Cs2PbC14Bi6 in P-3, trigonal by r²SCAN+rVV10 → shear modulus 32 GPa, Young's modulus 81 GPa
beta-mercuric chromate by r2SCAN → density 5.84 g/cm³, cohesive energy 3.87 eV/atom; vs lab value: HgCrO4 (monoclinic): density 6.06 g/cm³ (298 K)
BaPt in Fm-3m by r2SCAN → energy of formation -0.76 eV/atom
NaAgBeSiS4 in I-4, tetragonal by r2SCAN → shear modulus 19 GPa, Young's modulus 53 GPa
ZnBeTe2 in Pmn21 by r2SCAN → energy of formation -0.49 eV/atom
Cr3Ru2CdGe in P4/nmm, tetragonal by r2SCAN → volume 14.8 Å³/atom
Ba4CaLaFe6O16 in Pmmm by r²SCAN+U → largest atomic moment 3.72 μB, magnetisation 0.00 T, size of the spin polarisation at Fermi level 0.00 %, lead of parallel spins over the best other order -145 meV per magnetic atom
platinum silicide in P63/mmc, hexagonal by r2SCAN → energy of formation -0.59 eV/atom; vs lab value: PtSi (Pnma): formation enthalpy -120 kJ/mol (298.15 K)
Li2Ni31O32 in P-3m1, trigonal by r²SCAN+U → energy of formation -1.27 eV/atom
Zn2Pt3O8 in P4332 by r2SCAN → volume 11.8 Å³/atom
Ti2MoAu2 in I4/mmm, tetragonal by r2SCAN → net moment 0.00 μB/atom
Gd2Cr3O12 in Pba2 by r2SCAN → density 4.16 g/cm³, energy above competing phases -84 meV/atom, cohesive energy 5.55 eV/atom
ThMo6Se8 in R-3, rhombohedral, neutral Se vacancy (VSe) by r²SCAN+rVV10 → change of the net moment by a vacancy 0.00 μB
hafnium(IV) nitride in P-1, triclinic by PBEsol → energy of formation -1.66 eV/atom
rubidium hexafluoroantimonate in R-3, rhombohedral by HSE06 → theoretical least direct gap 7.76 eV
Ag3VTe4 in P-43m, cubic by r2SCAN → electronic permittivity by r2SCAN 7.72
In2W3Mo3S6 in P-6 by r²SCAN+rVV10 → density 7.45 g/cm³, energy above competing phases 149 meV/atom, cohesive energy 5.27 eV/atom
Mg10Ni5Sc4O21 in C2/m, monoclinic by HSE06 → theoretical band gap 5.10 eV
NiRh2Zn in Fm-3m, cubic by r2SCAN → density 10.60 g/cm³, cohesive energy 4.44 eV/atom, states at Fermi level 0.415 per eV per atom
Sr2MgSbO5F in Pc, monoclinic by r2SCAN → density 5.42 g/cm³, energy above competing phases 32 meV/atom, cohesive energy 5.08 eV/atom
Ta6V13WS38 in P-3, trigonal by r2SCAN → largest atomic moment 1.81 μB, magnetisation 0.16 T, size of the spin polarisation at Fermi level 39 %, lead of parallel spins over the best other order -6 meV per magnetic atom
Sr2(AsO4)Cl in Pbcm, orthorhombic by HSE06 → theoretical band gap 5.94 eV
KNaLi4Sb2 in R-3m, rhombohedral by r²SCAN+rVV10 → volume 22.5 Å³/atom
La6Pd3ZnSn2 in Amm2, orthorhombic by r2SCAN → density 7.07 g/cm³, energy above competing phases 102 meV/atom, cohesive energy 4.39 eV/atom, states at Fermi level 0.79 per eV per atom
CuMgBeAlS4 in Pc, monoclinic by r2SCAN → hole self-trapping energy 0.04 eV, depth of the self-trapped hole's level 0.17 eV
Lu6Zr21C26 in Fm-3m, cubic by r2SCAN → largest atomic moment 0.02 μB, magnetisation 0.02 T, size of the spin polarisation at Fermi level 8 %
Cu2SiTe3 in Imm2 by HSE06 → energy of formation -0.19 eV/atom
K2NiSnSe4 in I4/mcm by r2SCAN → bulk modulus 25 GPa
LiLaAlPN4 in I-4, tetragonal by HSE06 → theoretical least direct gap 4.72 eV, theoretical band gap with spin-orbit coupling 4.24 eV, density 4.64 g/cm³, energy above competing phases 4 meV/atom
KNa5(C2O4)3 in P-1, triclinic, (13-1)-oriented surface by r²SCAN+rVV10 → surface energy 0.35 J/m2
BaB2O4 in R3c, (01-12) surface by r²SCAN+rVV10 → surface energy 0.61 J/m2
RbB5C in P31, trigonal by r²SCAN+rVV10 → energy of formation -0.11 eV/atom